Calculated properties

According to r²SCAN, Ru3Ir (P6_3/mmc, hexagonal) has an average volume per atom of 13.7 Å^3/atom.

According to r2SCAN+rVV10, Ca2AsI (R-3m, rhombohedral) has an average volume per atom of 30.4 Å^3/atom. When it is measured, the volume is 31.10 Å³/atom (diffraction).

At the r2SCAN+rVV10 level, Sc2O2Te (C2/c, monoclinic) shows an average volume per atom of 16.7 Å^3/atom.

At the r2SCAN+rVV10 level, Mg10Sb2Te7 (Imm2, orthorhombic) shows an average volume per atom of 32.5 Å^3/atom.